| compound | symmetry | system | functional | remark | result | measured |
|---|---|---|---|---|---|---|
| Y5W2O12 | C2/m | - | r²SCAN+rVV10 | - | shear modulus 80 GPa; Young's modulus 208 GPa | - |
| Ni17O4(AsO6)2(AsO4)4 | P2/m | (100) surface | r²SCAN+U | - | workfunction 6.12 eV | - |
| MgGa3As3Te | R3m | - | G0W0@r²SCAN (with r²SCAN's spin-orbit coupling added) | - | computed smallest direct gap from G0W0 with spin-orbit coupling 1.18 eV; lowest direct bandgap relative to the fundamental bandgap (one-shot GW with spin-orbit interaction) 0.03 eV | - |
| Al2SiS | I-42d | (102) surface plane | r2SCAN | - | surface energy 0.88 J/m^2 | - |
| Cu15Cd8TiSn8Te16S16 | P1 | (01-1) surface | r²SCAN+rVV10 | - | surface energy 0.50 J/m^2 | - |
| Ag2HgSnSeS3 | P1 | - | HSE06 | - | ΔH_f -0.33 eV/atom | - |
| Rh-Ga compound Rh6Ga19 | C2/m | - | revTPSS | - | ΔH_f -0.43 eV/atom | - |
| ZrGeSb | P4/nmm | - | r2SCAN | - | ΔH_f -0.65 eV/atom | - |
| BaCu2Sb2 | I4/mmm | - | r2SCAN | - | ΔH_f -0.54 eV/atom | - |
| Er-Cu-Al-Sn compound Er3CuAl3Sn2 | P-62m | - | r2SCAN | - | shear modulus 49 GPa; Young's modulus 123 GPa | - |
| Ag3BiSe4 (silver bismuth selenide) | P2_1/c | - | r²SCAN+rVV10 | - | ΔH_f -0.17 eV/atom | - |
| BaZn2O3 (barium zinc oxide) | Immm | - | PBEsol | - | volume per atom 13.1 Å3/atom | - |
| K2P3 (potassium phosphide) | Fddd | - | HSE06 | - | computed smallest valence-to-conduction band separation at the same k-point 1.65 eV | - |
| CuCrP2S6 | P21/c | - | r²SCAN+rVV10 | - | volumetric mass density 3.12 g/cc; signed distance to the hull of all other phases (positive above) -5 meV atom⁻¹; cohesion energy 3.85 eV/atom | - |
| TiCoGe (titanium cobalt germanide) | P-62m | - | r2SCAN | - | elongation of the Wulff shape 1; equilibrium crystal shape (ECS) flatness 1.087; area-weighted mean surface energy from the Wulff construction 1.90 J/m^2; E_f of a 5 nm nanoparticle -0.363 eV/atom; Wadell sphericity of the Wulff polyhedron 0.93 | - |
| perovskite TlCrO3 | - | - | r²SCAN+U | - | maximum local moment m_max 2.41 μB; μ_0M 0.00 T; ferromagnetic stabilization energy relative to the lowest competing magnetic order -21 meV per magnetic atom | ordered moment 2.46 μB (for Cr, 1.5 K, neutron powder diffraction) |
| NaZn2GaTe4 (sodium zinc gallium telluride) | I-42m | - | r²SCAN+rVV10 | - | {001} Wulff area fraction 1 % | - |
| Li-Pd-Al compound LiPdAl2 | Fm-3m | (331) surface plane | PBEsol | - | surface energy 1.30 J/m^2 | - |
| AgCu15Al16Se24S8 | P1 | - | B3LYP | - | net magnetization 0.00 μ_B/atom | - |
| La-Mg-Al compound LaMgAl4 | F-43m | (111) surface plane | r2SCAN | - | surface energy 0.68 J/m^2 | - |
| CdZn3Te4 | P-43m | interstitial F | r²SCAN+rVV10 | may include the filling of a band | binding energy for single-F insertion 1.96 eV | - |
| CdCl2-type nickel dioxide | - | - | r²SCAN+U | - | static dielectric constant ε_0 11.6 | - |
| YZr2N3 (yttrium zirconium nitride) | I4/mmm | (001) surface plane | RPA, on RPBE's structures | - | CO adsorption energy E_ads calculated within the random-phase approximation (RPA) -0.74 eV | - |
| Pd-Cu-Al compound Pd4Cu5Al | P-1 | (100) surface plane | RPA, on RPBE's structures | - | ΔE_H* (RPA) -0.30 eV; CO adsorption energy E_ads calculated within the random-phase approximation (RPA) -0.84 eV; RPA relative adsorption energy E_ad(H) − E_ad(CO) 0.54 eV | - |
| TlHoTe2 (thallium holmium telluride) | R-3m | - | r²SCAN+rVV10 | - | volumetric mass density 7.70 g/cc; signed distance to the hull of all other phases (positive above) -52 meV atom⁻¹ | density 7.48 g/cm³ (α-NaFeO2 type, X-ray density) |
| HfIrGe | Pnma | - | PBEsol | - | shear modulus 97 GPa; Young's modulus 252 GPa | - |
| ordered Mg0.5Cd0.5S | P-4m2 | - | r2SCAN | - | volume per atom 24.0 Å3/atom | - |
| Dy2NiSb4 | P-4m2 | - | r²SCAN+rVV10 | - | shear modulus 40 GPa; Young's modulus 103 GPa | - |
| Sr16Ge7O28(CO4) | P1 | compare: mixture | PBEsol | - | GGA-PBEsol atomic volume 14.38 Å3/atom; PBEsol formation energy -2.557 eV/atom | - |
| Ba4MgSi2N6 | Fddd | (011) surface plane | r²SCAN+rVV10 | - | surface energy 0.74 J/m^2 | - |
| YMn2B6 (yttrium manganese boride) | Immm | spin-paired calculation | r2SCAN | - | volume per atom 8.8 Å3/atom | - |
| NaCl-type indium phosphide | - | native P interstitial (P(i)) | r2SCAN | sensitive to the k-mesh | binding energy for single-P insertion -0.27 eV | - |